Computed values

| Compound | Space group | System | Theory | Remark | Result | experimental value |
|---|---|---|---|---|---|---|
| BaMgTe2 | Pnma | - | r²SCAN+rVV10 | - | volume 36 A^3/atom | - |
| Ti₆O₂N | P3̄1m, trigonal | - | r²SCAN with the coupling to phonons | - | electronic heat capacity coefficient calculated with r2SCAN, after any correction for spin-orbit interaction 24.18 mJ/(mol K²) | - |
| ThUC2 | R-3m | (10-17) surface | r²SCAN | - | surface energy per unit area 1.5 J/m^2 | - |
| Bi₈Se₉ | R3̄m, rhombohedral | - | r²SCAN+rVV10 | - | ΔHf -0.4 eV per atom | formation enthalpy = -500 kJ/mol (powder, 298 K, EMF of concentration cells) |
| Zr3RhO | Pnma | no spin | r²SCAN | - | volume 17 A^3/atom | - |
| Ti₅Co₆In | P3̄m1, trigonal | - | r²SCAN | - | shear modulus μ 96 GPa; elastic modulus (E) 241 GPa | - |
| Ga2SiTe | I-42d | - | HSE06 | - | calculated energy gap 1.4 eV | - |
| CuZn₃GaS₅ | P1, triclinic | - | r²SCAN | - | magnetic moment 0.0 μ_B/atom | - |
| Nb4Co4Si7 | I4/mmm | - | r²SCAN | - | shear modulus μ 139 GPa; elastic modulus (E) 347 GPa | - |
| Na₂Ti₃O₇ | P2₁/m, monoclinic | - | HSE06 | - | calculated smallest direct gap 4.84 eV | optical gap = 3.7 eV (pristine, undoped, UV-vis diffuse reflectance) |
| D023 MnPd3 | I4/mmm | - | r²SCAN | - | crystallographic density Dx 10.46 g/cc; energy relative to competing phases -4 meV/atom; cohesion energy 4.25 eV per atom; N(EF) 0.77 per eV per atom | - |
| TmMn2 | P63/mmc | - | r²SCAN | 4f moments left out | magnetic moment 0.0 μ_B/atom | saturation moment per atom = 1.81 μB (hexagonal Laves C14, extrapolated value, magnetization) |
| SrGe₆N₈ | Imm2, orthorhombic | (110)-oriented surface | r²SCAN | - | E_vac − E_VBM 4.7 eV | - |
| TlAlF₄ | C2/c, monoclinic | - | r²SCAN | - | ΔHf -3.3 eV per atom | - |
| GdPt₃ | Pm3̄m, cubic | (111)-oriented surface | r²SCAN | - | WF 4.3 eV | - |
| BaPd₂Sb₂ | P4/nmm, tetragonal | (104)-oriented surface | r²SCAN | - | surface energy per unit area 0.7 J/m^2 | - |